Crystal & Symmetry & System & Functional & Remark & Result & observed \\
\hline
alpha-titanium(0001) & P6$_{3}$/mmc, hexagonal & t$_{film}$ = 11.3 Å & DFT-PBE & - & work function 4.52 eV & work function 4.45 eV (hcp, (0001) face) \\
Mg$_{2}$SnSiN$_{4}$ & I$\bar{4}$, tetragonal & C$_{\mathrm{N}}$ defect, 1/20 substitution & DFT-PBE & - & net magnetic moment of the simulation cell (spin only) 1 μB; maximum atom-resolved spin moment 0.362 μB & - \\
BiTaSe$_{4}$ & Cm, monoclinic & 2D form, number of layers: 1 & PBE+D3(BJ) & - & energy of cleavage 0.44 J/m² & - \\
Hf$_{3}$SSe$_{5}$ & R3, rhombohedral & 2D form, number of layers: 1 & rev-vdW-DF2 & - & CBM depth below vacuum 5.17 eV & - \\
Al$_{3}$GaP$_{4}$(010) & Cm, monoclinic & t$_{film}$ = 9.6 Å & DFT-PBE & - & CBM depth below vacuum 3.97 eV & - \\
LiTiO2 & I41/amd & (100) surface, 10.2 Å film & DFT-PBEsol & - & density of states N(E) averaged over approximately E$_{F}$ ± 0.2 eV 0.375 states/eV per atom & - \\
GaAlNAs(11$\bar{2}$0) & P3m1, trigonal & t$_{film}$ = 5.3 Å & DFT-PBE & doubtful: it includes the strain energy of another functional's geometry & γ$_{surf}$ 0.45 J/m² & - \\
MgGe2Br6 & P-3m1 & - & revTPSS & - & theoretical largest E$_{g}$ near the Fermi energy 2.448 eV; theoretical HOMO-LUMO energy gap ΔE$_{HL}$ 2.448 eV & - \\
TaMoS$_{2}$Te$_{2}$ & P$\bar{6}$m2, hexagonal & W$_{\mathrm{Mo}}$ defect, 1/4 substitution & DFT-PBE & - & density of states N(E) averaged over approximately E$_{F}$ ± 0.4 eV 0.544 states/eV per atom & - \\
NaO (disodium peroxide) & P$\bar{6}$2m, hexagonal & - & DFT-PBE & - & volume 12.9 Å^3/atom & volume 12.40 Å³/atom (diffraction) \\
BaYbPBr & R3m, rhombohedral & - & DFT-PBE & without LO-TO splitting & top zone-centre optical mode 229 cm^-1 & - \\
willemite-II trisilicon tetranitride & - & Al$_{\mathrm{Si}}$ defect, 16.7% Al-doped & PBE0 & doubtful & net magnetic moment of the simulation cell (spin only) 1 μB & - \\
NbMo & Cmm2, orthorhombic & - & DFT-r2SCAN & - & density of states N(E) averaged over approximately E$_{F}$ ± 0.4 eV 0.712 states/eV per atom & - \\
GeC (germanium carbide) & P6$_{3}$/mmc, hexagonal & 2D form, 3-layer & rSCAN & - & CBM depth below vacuum 4.16 eV & - \\
CoPd & - & (100) film, about 8 Å thick ({110} on the underlying cubic axes), with Cu for the outermost Pd & DFT-PBEsol & - & mean NN distance 2.409 Å; vertical height h between the lowest and highest atoms 6.402 Å; nearest-neighbour distance from a substitution site to the rest of the slab 2.451 Å & - \\
BiSbSeTe$_{2}$ & R3m, rhombohedral & Te$_{\mathrm{i}}^{0}$ defect, 35-atom supercell, referenced to the pure elements & vdW-DF-cx & doubtful: it includes the strain energy of another functional's geometry & defect formation enthalpy ΔH$_{f}$ 2.91 eV & - \\